Calculated properties

Crystal	Space group	Case	Theory	Remark	Result
NpGe3	Pm-3m, No. 221	-	DFT (r2SCAN)	-	volume 19.2 Å³/atom
Sr3Al3N5	P-1	-	an estimate of Ce³⁺'s light (r²SCAN+U ΔSCF and a learned potential's force constants, scaled to measurement)	-	estimated energy of Ce³⁺'s 5d-4f emission 1.89 eV
Na3Mg2SbS6	C2/m	-	hybrid DFT (HSE06)	-	volume 20.1 Å³/atom
Zr2TaB6(10-13) surface	P6/mmm, No. 191	-	DFT (r2SCAN)	on (10−13), with the saddle 0.04 eV below the gas	barrier to splitting gaseous H2 in r2SCAN 0 eV
palladium metaarsenate	P-31m, No. 162	-	hybrid DFT (HSE06)	-	computed least direct gap 3.53 eV
Co2SnAs	P21/c, No. 14	-	r²SCAN+rVV10	the magnetic order is undecided	net moment 0.00 μB/atom
Nb4NiGa	P4/mcc	(211) surface	DFT (r2SCAN)	on (211), with the saddle 0.37 eV below the gas	barrier to splitting gaseous H2 in r2SCAN 0 eV
α-yttrium fluorosulfide	-	-	the study of doping limits (r²SCAN, against HSE06's band edges)	-	n-type doping limit below the conduction-band bottom -1.28 eV; p-type doping limit above the valence-band top 0.12 eV